crystal & space group & system & theory & result & observed \\
\hline
Sc$_{4}$In$_{3}$N$_{7}$ & R$\bar{3}$m & R-3m order with 29% unlike pairs & DFT-PBE & density 6.063 g/cm³; mean distance to the nearest neighbour 2.285 Å; lattice constant a 3.265 Å; lattice constant c 55.40 Å & - \\
TaCoAgZn & P4mm & at 8 GPa & DFT-PBEsol & density 12.57 g/cm³; mean distance to the nearest neighbour 2.514 Å; mean distance from the Co site to its 9 nearest neighbours 2.528 Å & - \\
TiWTa$_{2}$ & C2/c & - & DFT-PBEsol & density 14.75 g/cm³; mean distance to the nearest neighbour 2.787 Å; lattice constant a 6.434 Å; lattice constant b 9.106 Å; lattice constant c 5.574 Å; β of the conventional cell 125.1 ° & - \\
PtSSe & P3m1 & P3m1 order with 38% unlike pairs & PBE+D3(BJ) & density 9.187 g/cm³; mean distance to the nearest neighbour 2.450 Å; lattice constant a 3.676 Å; lattice constant c 18.91 Å & - \\
Al$_{3}$B$_{5}$P$_{8}$ & P3m1 & - & r²SCAN+D3(BJ) & density 2.490 g/cm³; mean distance to the nearest neighbour 2.038 Å; lattice constant a 3.254 Å; lattice constant c 27.83 Å; mean distance from the P site to its first shell of neighbours 2.110 Å & - \\
ordered Zr$_{0.5}$Ti$_{0.5}$O & P$\bar{6}$ & - & DFT-PBE & density 6.028 g/cm³; mean distance to the nearest neighbour 2.110 Å; lattice constant a 5.169 Å; lattice constant c 6.110 Å; mean distance from the Zr site to its first shell of neighbours 2.203 Å & - \\
2H-WSe$_{2}$ & P6$_{3}$/mmc & - & rev-vdW-DF2 & density 9.177 g/cm³; mean distance to the nearest neighbour 2.546 Å; lattice constant a 3.302 Å; lattice constant c 13.10 Å; mean distance from the Se site to its 3 nearest neighbours 2.546 Å & density 9.32 g/cm³, a = 3.286 Å (synchrotron powder XRD) \\
InScAl2O6 & I-42m & - & DFT-PBEsol & density 5.353 g/cm³; mean distance to the nearest neighbour 1.924 Å; lattice constant a 5.169 Å; lattice constant c 7.193 Å; mean distance from the In site to its 8 nearest neighbours 2.397 Å & - \\
Bi2In4SeTe8 & Cm & - & r²SCAN+D3(BJ) & density 6.817 g/cm³; mean distance to the nearest neighbour 2.900 Å; lattice constant a 22.23 Å; lattice constant b 4.269 Å; lattice constant c 11.30 Å; β of the conventional cell 116.0 ° & - \\
TiMo$_{3}$N$_{4}$ & P2/m & - & DFT-PBE & density 8.157 g/cm³; mean distance to the nearest neighbour 2.157 Å; lattice constant a 4.944 Å; lattice constant b 2.862 Å; lattice constant c 5.637 Å; β of the conventional cell 90.12 ° & - \\
CoHfO3 & R-3 & - & DFT-PBE & density 8.094 g/cm³; mean distance to the nearest neighbour 2.049 Å; lattice constant a 5.358 Å; lattice constant c 14.13 Å; mean distance from the Co site to its 6 nearest neighbours 2.157 Å & - \\
GeTi$_{2}$O$_{6}$ & C222 & - & DFT-PBE & density 2.539 g/cm³; mean distance to the nearest neighbour 1.784 Å; lattice constant a 5.698 Å; lattice constant b 9.759 Å; lattice constant c 6.218 Å; mean distance from the Ti site to its 4 nearest neighbours 1.816 Å & - \\
ZrAl2 & P6/mmm & - & DFT-PBE & density 4.430 g/cm³; mean distance to the nearest neighbour 2.709 Å; lattice constant a 4.425 Å; lattice constant c 3.209 Å; mean distance from the Al site to its 3 nearest neighbours 2.555 Å & ZrAl2 (P63/mmc): density 4.561 g/cm³ (X-ray density) \\
InScAlN3 & P3m1 & - & DFT (r2SCAN) & density 5.860 g/cm³; mean distance to the nearest neighbour 2.178 Å; lattice constant a 3.129 Å; lattice constant c 7.645 Å; mean distance from the In site to its 6 nearest neighbours 2.294 Å & - \\
ZrMoCS & P-6m2 & P-6m2 order with 0% unlike pairs & DFT-PBEsol & density 6.909 g/cm³; mean distance to the nearest neighbour 2.320 Å; lattice constant a 3.348 Å; lattice constant c 22.90 Å & - \\
Pb2Sc2Se5 & P3m1 & P3m1 order with 43% unlike pairs & rev-vdW-DF2 & density 6.177 g/cm³; mean distance to the nearest neighbour 2.770 Å & - \\
TaNbSe$_{5}$ & P1 & - & DFT (r2SCAN) & density 5.899 g/cm³; mean distance to the nearest neighbour 2.518 Å; lattice constant a 8.991 Å; lattice constant b 9.003 Å; lattice constant c 9.258 Å; mean distance from the Se site to its first shell of neighbours 2.617 Å & - \\
ordered LiGa$_{0.5}$Al$_{0.5}$Te$_{2}$ & I$\bar{4}$ & - & DFT-PBE & density 4.194 g/cm³; mean distance to the nearest neighbour 2.682 Å; lattice constant a 6.415 Å; lattice constant c 11.95 Å; mean distance from the Li site to its 4 nearest neighbours 2.779 Å & - \\
CdHg3S2Se2 & P3m1 & - & DFT-PBE & density 6.793 g/cm³; mean distance to the nearest neighbour 2.634 Å; lattice constant a 4.324 Å; lattice constant c 14.14 Å; mean distance from the Hg site to its 4 nearest neighbours 2.659 Å & - \\
TiGeO$_{4}$ & P$\bar{4}$2$_{1}$m & - & DFT-PBEsol & density 5.151 g/cm³; mean distance to the nearest neighbour 1.905 Å; lattice constant a 4.497 Å; lattice constant c 5.883 Å; mean distance from the Ti site to its 6 nearest neighbours 1.953 Å & - \\
CuSbSe$_{2}$ & P2$_{1}$/m & - & PBE+D3(BJ) & density 6.315 g/cm³; mean distance to the nearest neighbour 2.537 Å; lattice constant a 6.520 Å; lattice constant b 3.996 Å; lattice constant c 6.930 Å; β of the conventional cell 90.80 ° & - \\
ordered InTe$_{0.5}$Se$_{0.25}$S$_{0.25}$ & P3m1 & P3m1 order with 12% unlike pairs & PBE+D3(BJ) & density 5.498 g/cm³; mean distance to the nearest neighbour 2.716 Å; lattice constant a 4.132 Å; lattice constant c 33.73 Å & - \\
RuTaO$_{4}$ & Cmmm & - & DFT-PBE & density 8.304 g/cm³; mean distance to the nearest neighbour 2.011 Å; lattice constant a 6.682 Å; lattice constant b 6.734 Å; lattice constant c 3.075 Å; mean distance from the Ru site to its 6 nearest neighbours 2.049 Å & - \\
ZrSi$_{5}$Ge$_{6}$ & Pmm2 & - & DFT-PBEsol & density 4.120 g/cm³; mean distance to the nearest neighbour 2.414 Å; lattice constant a 3.914 Å; lattice constant b 12.16 Å; lattice constant c 5.654 Å; mean distance from the Zr site to its 4 nearest neighbours 2.638 Å & - \\
In$_{3}$Ga$_{2}$AsN$_{6}$ & P3m1 & - & DFT-PBE & density 6.163 g/cm³; mean distance to the nearest neighbour 2.039 Å; lattice constant a 3.511 Å; lattice constant c 16.23 Å; mean distance from the As site to its 4 nearest neighbours 2.023 Å & - \\
InSn & Pm$\bar{3}$m & - & DFT-PBE & density 6.959 g/cm³; mean distance to the nearest neighbour 3.308 Å; lattice constant a 3.820 Å; shortest distance from Sn to another atom 3.308 Å & - \\
GeCo & Pm$\bar{3}$m & spins alternating (111) planes & DFT-PBE & density 8.795 g/cm³; mean distance to the nearest neighbour 2.527 Å & GeCo (Ni3Sn4 type, C2/m): density 8.24 g/cm³ (pycnometric) \\
TiMoCo$_{2}$Si$_{2}$ & P2$_{1}$/m & - & DFT-PBE & density 6.879 g/cm³; mean distance to the nearest neighbour 2.370 Å; lattice constant a 6.085 Å; lattice constant b 3.644 Å; lattice constant c 6.921 Å; β of the conventional cell 90.66 ° & - \\
Ba$_{2}$CaTi$_{3}$O$_{9}$ & Cmm2 & - & DFT-PBEsol & density 5.359 g/cm³; mean distance to the nearest neighbour 2.047 Å; lattice constant a 5.555 Å; lattice constant b 16.60 Å; lattice constant c 4.048 Å; mean distance from the Ca site to its 12 nearest neighbours 2.798 Å & - \\
InAlSb2 & F-43m & - & DFT-PBEsol & density 5.049 g/cm³; mean distance to the nearest neighbour 2.709 Å; lattice constant a 12.66 Å; mean distance from the Sb site to its 4 nearest neighbours 2.742 Å & - \\
In & I4/mmm & +3% biaxial strain in the (001) plane & DFT-PBE & density 6.767 g/cm³; mean distance to the nearest neighbour 3.362 Å & unstrained In (A6, I4/mmm): density 7.31 g/cm³ (298 K) \\
GaIn3O6 & R3 & - & DFT-PBE & density 6.827 g/cm³; mean distance to the nearest neighbour 2.077 Å; lattice constant a 5.455 Å; lattice constant c 14.45 Å; mean distance from the In site to its 6 nearest neighbours 2.219 Å & - \\